Computed values

YSc4InN6 (Cm), +2.4% shear strain between [010] and [001]; HSE06; calculated smallest direct gap 1.919 eV
monoclinic Sn3Ge3N8 (C2, no. 5); GLLB-SC; calculated smallest direct gap 1.751 eV
trigonal SnSSe (P-3m1, no. 164); rev-vdW-DF2; calculated smallest direct gap 0.999 eV
hexagonal AlB5N6 (P-6m2, no. 187); HSE06; calculated smallest direct gap 4.039 eV
SnPbO3 (Amm2), on the lattice of SnGeO3; B3LYP; calculated smallest direct gap 4.863 eV [experiment: unstrained SnPbO3 (Fd-3m): band gap = 2.8 eV (powder, UV-vis diffuse reflectance)]
spinel MgRh2O4 (Fd-3m), -1% biaxial strain in the (111) plane; PBEsol; calculated smallest direct gap 1.031 eV
MgSnZn2O4 (Pm); RPBE; calculated smallest direct gap 1.794 eV
cubic tungsten(VI) oxide, -2.4% uniaxial strain along [111]; PBEsol; calculated smallest direct gap 1.532 eV [experiment: unstrained WO3 (P21/c): smallest direct gap = 3.5 eV (direct optical gap, photoelectrochemical)]
monoclinic Y2GaAlAs4 (Cm, no. 8); PBE; calculated smallest direct gap 0.707 eV
tetragonal NaCuSe (P4/nmm, no. 129), -2.4% uniaxial strain along [110]; HSE06; calculated smallest direct gap 1.278 eV
trigonal tin dioxide (SnO2) (P3121, no. 152); HSEsol; calculated smallest direct gap 3.018 eV [experiment: SnO2 (rutile, P42/mnm): band gap = 3.8 eV (powder, UV-vis-NIR diffuse reflectance)]
MgCd2ZnTe4 (Cm), +2% biaxial strain in the (001) plane, other dimensions held; PBE0@PBE; calculated smallest direct gap 2.208 eV
rhombohedral Cd5S2Se2Te (R3m, no. 160); RPBE (remark: doubtful: the gap is so narrow that the bands may be crossed or inverted); calculated smallest direct gap 0.041 eV
rhombohedral KO3Br (R3m, no. 160); PBE0@PBE; calculated smallest direct gap 6.287 eV
Li2CSe3 (C2/m); HSE06@PBE (remark: doubtful: the step to a band edge, which was taken from another method's bands, may not hold here); calculated smallest direct gap 1.133 eV
tetragonal Sr2ZrSnO6 (P4/mbm, no. 127); RPBE; calculated smallest direct gap 2.781 eV
HfSn2GeO8 (Pmmm), +1.6% biaxial strain in the (100) plane, other dimensions held; LDA; calculated smallest direct gap 0.896 eV
trigonal GeSi3C4 (P3m1, no. 156), -1.5% biaxial strain in the (0001) plane, other dimensions held; r2SCAN; calculated smallest direct gap 3.752 eV
orthorhombic Sc4AlN5 (Immm, no. 71), +4.5% biaxial strain in the (001) plane; HSE03; calculated smallest direct gap 1.749 eV
tetragonal Cs2CdPbBr6 (P4/mmm, no. 123); r2SCAN; calculated smallest direct gap 2.454 eV
trigonal BiGe2SbTe5 (P3m1, no. 156); HSE06; calculated smallest direct gap 0.706 eV
trigonal Ga3P2As (P3m1, no. 156); HSE03; calculated smallest direct gap 1.687 eV
Sn3PbS2Se2, sheet, -1.5% biaxial strain in its plane; PBE0@PBE; calculated smallest direct gap 2.277 eV
orthorhombic phosphorus pentaselenide (P2Se5) (Fdd2, no. 43), +1.2% biaxial strain in the (100) plane; r2SCAN; calculated smallest direct gap 0.784 eV